First-principles data

PBE predicts that Ge1 Hf1 Ni1 Si1 (Pm, no. 6) (+1.2% biaxial strain in the (001) plane) has a longest Si–X distance (X = first-shell neighbor) of 2.452 Å and an εzz (z normal to the (001) plane) of -1.145 %. PBE gives Cr1 Hg2 O4 (I4/mmm, no. 139) a volume per atom of 13 Å3/atom. Measurements on unstrained Ni (fcc, Fm-3m) find a saturation moment per atom of 0.6 μB. PBE gives Ni (+1.6% uniaxial strain along [001]) a magnetization M of 0.6 Bohr magnetons per atom. Measurements on unstrained CuCl (phase not stated) find a band gap of 3.4 eV (4.2 K, direct). LDA gives wurtzite CuCl (-1.6% uniaxial strain along [1-100]) a calculated band gap of 0.4 eV. PBE gives Ge1 Sb2 Se2 Te2 (R-3m, no. 166) (at 4 GPa) a calculated band gap of 0.0 eV. PET-OMat-S (machine-learned potential) predicts that delta′-Ti2N (I4_1/amd, no. 141) (-1.5% biaxial strain in the (001) plane) has an energy relative to the unstrained structure of 8.706 meV atom⁻¹ and a ⟨σ∥⟩ (tension positive) of -7.482 GPa. MACE-MPA-0 (machine-learned potential) predicts that Ag1 Mn1 Pt1 Sn1 (F-43m, no. 216) has a volume per atom of 17 Å3/atom. MACE-MPA-0 (machine-learned potential) gives Co2 Ni1 Sn1 (F-43m, no. 216) an elastic stiffness c11 of 163.8 GPa, an elastic stiffness c12 of 170.9 GPa and an elastic stiffness c44 of 77.80 GPa. PBE gives Cs1 F2 Na1 (R-3m, no. 166) (+1.5% biaxial strain in the (0001) plane) an εzz (z normal to the (0001) plane) of -1.036 %. LAK predicts that Cd1 Cu1 (Pm-3m, no. 221) (+1% biaxial strain in the (001) plane) has a D(E) averaged from about 0.2 eV below to about 0.2 eV above EF of 0.262 states/eV per atom, a mean Fermi velocity ⟨vF⟩ of 14.37 10⁵ m/s and a ⟨σ∥⟩ (tension positive) of 1.090 GPa. PBE predicts that Al1 Ga1 N2 (P3m1, no. 156) (-1% biaxial strain in the (0001) plane) has a unit cell dimension a of 3.142 Å, a unit-cell edge length c of 20.64 Å, a mass density of 4.697 g cm⁻³, a ⟨dNN⟩ of 1.919 Å, a shortest Al nearest-neighbour distance of 1.905 Å and a longest Al–X distance (X = first-shell neighbor) of 1.911 Å. r²SCAN predicts that SrMg3 (P63/mmc) (+2.25% biaxial strain in the (0001) plane) has a unit cell dimension a of 7.413 Å, a unit-cell edge length c of 5.227 Å, a mass density of 2.143 g cm⁻³, a ⟨dNN⟩ of 3.290 Å, a shortest Mg nearest-neighbour distance of 3.196 Å and a longest Mg–X distance (X = first-shell neighbor) of 4.217 Å. PBE gives Ga2PAs (R3m) a heat of formation of -0.4 eV per atom. PET-OMAD-S (machine-learned potential) predicts that 3C-SiC (F-43m) (+3% biaxial strain in the (111) plane) has an energy relative to the unstrained structure of 30.51 meV atom⁻¹ and a ⟨σ∥⟩ (tension positive) of 14.88 GPa. PBEsol predicts that a sheet of GeSe (+0.8% uniaxial strain in its plane, at right angles to a shortest lattice vector) (remark: doubtful) has a directional harmonic mean hole mass ⟨1/mh*⟩⁻¹ of 1.738 mₑ. r²SCAN gives Co2 Zr1 (Fd-3m, no. 227) a minimum optical phonon frequency ω_min at the Γ point (imaginary modes negative) of 114.0 1/cm. PBEsol predicts that K1 La1 O6 Zr2 (P4/mmm, no. 123) has an electron effective mass of 0.55 mₑ. In the lab, BaBrI (Pnma) at ambient pressure shows a band gap of 5.58 eV (measured exciton peak). GW (G₀W₀@PBEsol) gives BaBrI (F-43m) (at 4 GPa) a calculated smallest direct gap of 5.753 eV. r²SCAN predicts that Hf1 O6 Sr2 Zr1 (C2/m, no. 12) has a mass density of 6.519 g cm⁻³, a ⟨dNN⟩ of 2.164 Å, a unit cell dimension a of 10.02 Å, a lattice constant b of 5.803 Å, a unit-cell edge length c of 5.824 Å and an angle between the a and c axes of the conventional cell of 125.5 degrees. HSE06 predicts that Nb2 O10 Ta1 V1 (P-4, no. 81) has a calculated smallest direct gap of 3.493 eV. PET-OMat-S (machine-learned potential) predicts that ZrNbSi4 (F222) has a heat of formation of -0.5 eV per atom. HSE06@PBE gives Al1 Ga5 N6 (Cm, no. 8) (at 5 GPa) a calculated band gap of 3.5 eV. PBE gives Co1 Cs2 P2 (Cmcm, no. 63) a magnetization M of 0.2 Bohr magnetons per atom. AM05 predicts that Se4 Sn1 Zr1 (P-4m2, no. 115) (remark: doubtful: it includes the strain energy of another functional's geometry) has a heat of formation of -0.7 eV per atom. r²SCAN predicts that Bi1 Li2 Nb1 O6 (R3, no. 146) (on the lattice of Li2TaNbO6) has a calculated band gap of 2.0 eV. In experiments on GeO2 (P3221), the volume is 13.54 Å³/atom (298 K, diffraction). PBEsol gives α-quartz GeO2 (P3221) a volume per atom of 14 Å3/atom. PET-OMat-S (machine-learned potential) predicts that PbZnSeTe (R3m) (remark: doubtful: it includes the strain energy of another functional's geometry) has a heat of formation of -0.3 eV per atom. PBE predicts that rock-salt LaTe (remark: without LO-TO splitting) has a top zone-centre optical mode of 146 1/cm. r²SCAN gives LuScIn2N4 (Cm) an electron effective mass of 0.18 mₑ. PBE predicts that Al2 In1 N3 (Immm, no. 71) (on the lattice of Sc2InN3) (remark: without LO-TO splitting) has a top zone-centre optical mode of 492 1/cm. Experimentally, VC (Fm-3m) has a = 4.154 Å and a density of 5.77 g/cm³ (specific gravity). PBE predicts that cubic VC has a unit cell dimension a of 4.162 Å, a mass density of 5.800 g cm⁻³ and a ⟨dNN⟩ of 2.081 Å. rev-vdW-DF2 gives PbZnS2 (R3m) a volume per atom of 26 Å3/atom.